DFT results

rhombohedral ordered Ba0.5Sr0.5F [R-3m, #166] by r²SCAN -> volume 28.3 Å³/atom
cubic ZrPdNiAl [F-43m, #216] by PBEsol -> density of states within about 0.2 eV of the Fermi level 0.743 states/eV per atom, mean Fermi velocity 3.655 10⁵ m/s
F [Fmmm], at 2 GPa by vdW-DF3-opt2 (remark: without LO-TO splitting) -> highest zone-center phonon frequency 945 cm-1
monoclinic AcLuO2Se [C2/m, #12] by r²SCAN -> calculated band gap 2.27 eV
rhombohedral Al2ZrN2 [R-3m, #166], fixed Sc2ZrN2 cell by rVV10 (remark: without LO-TO splitting) -> highest zone-center phonon frequency 369 cm-1
cubic ordered Ba0.75Sr0.25O [Pm-3m, #221] by MGGAC -> calculated smallest direct gap 2.642 eV
orthorhombic RbBa2TaO5 [Immm, #71], ε_biax = +0.8% in the (010) plane by TASK -> calculated smallest direct gap 4.579 eV
Al2In3N5 [Imm2] by PET-OMAD-S (machine-learned potential) -> shear modulus (Hill average) 68.49 GPa, Young's modulus (Hill average) 179.1 GPa, Poisson's ratio (Hill average) 0.307, Vickers hardness (empirical estimate) 10.34 GPa, longitudinal speed of sound in a polycrystal 6.487 km/s, transverse speed of sound in a polycrystal 3.420 km/s
trigonal ordered ZnS0.8Te0.2 [P3m1, #156] by PET-OMAD-S (machine-learned potential) -> lowest optical phonon at the zone centre (negative if imaginary) 18.82 cm⁻¹
trigonal TaNbSi3C5 [P3m1, #156] by r²SCAN (remark: doubtful: the average over energy may be far from the value at the Fermi level itself, and can even change the other way) -> density of states within about 0.2 eV of the Fermi level 0.315 states/eV per atom
tetragonal Na2CuPS4 [I-4, #82], fixed Ag2CuPS4 cell by LDA -> calculated band gap 2.43 eV
Ca6ZrSe8 [Fm-3m], -1.2% biaxial strain in the (111) plane by r2SCAN+D3(BJ)-ATM -> calculated band gap 1.96 eV
Ti2MoSb [P4/mmm] by r²SCAN -> resistivity from phonons at 300 K (in the basal plane) 39.10 μΩ cm, resistivity from phonons at 300 K (along c) 23.27 μΩ cm, electron-phonon coupling constant λ 0.445, electrons' mean free path at 300 K 4.345 nm
orthorhombic Sr2CuPdAl6 [Amm2, #38] by PBEsol -> volume 20.2 Å³/atom
cubic TiNiCuAl [F-43m, #216], ε_biax = -0.5% in the (001) plane by r²SCAN -> density 6.368 g/cm³, mean distance to the nearest neighbour 2.556 Å, shortest distance from Cu to its first shell of neighbours 2.556 Å, longest distance from Cu to its first shell of neighbours 2.556 Å, strain normal to the (001) plane 0.663 %
tetragonal VCo3Al2 [P4/mmm, #123], +1.2% [001] uniaxial strain by PBEsol+SOC -> net magnetic moment 0.35 μB/atom
alpha-silver gallium oxide, -1.5% [1-100] uniaxial strain by PET-OMAD-S+D3(BJ) (machine-learned potential) -> volume 11.6 Å³/atom; vs measured: unstrained AgGaO2 (Pna21): volume 13.59 Å³/atom (293 K, diffraction)
BaSr3Co2Pd2N2 [Fmmm], +0.5% biaxial strain in the (010) plane by HSE06 -> volume 21.1 Å³/atom
trigonal InGa3PBi3 [P3m1, #156] by r²SCAN -> volume 30.5 Å³/atom
AlSiP [P3m1] by PBEsol -> volume 20.4 Å³/atom
MgO [Fm-3m], +2.25% uniaxial strain along [111] by PET-OMat-S (machine-learned potential) -> energy relative to the unstrained cell 4.905 meV/atom, uniaxial stress, positive in tension 7.234 GPa
tetragonal ordered Mg0.2Cd0.4Hg0.4Se [I-4m2, #119] by LDA -> formation energy -0.53 eV/atom
zinc-blende boron phosphide [F-43m, #216], ε_biax = -2.4% in the (111) plane by PET-MAD-S 1.6 (machine-learned potential) -> volume 11.2 Å³/atom; vs measured: unstrained BP (F-43m): volume 11.77 Å³/atom (diffraction)
monoclinic gallium niobate [C2/m, #12], ε_biax = +0.75% in the (001) plane by PBEsol -> lowest optical phonon at the zone centre (negative if imaginary) 101.7 cm⁻¹, mean electronic relative permittivity 4.594, long-wavelength refractive index (mean over directions) 2.143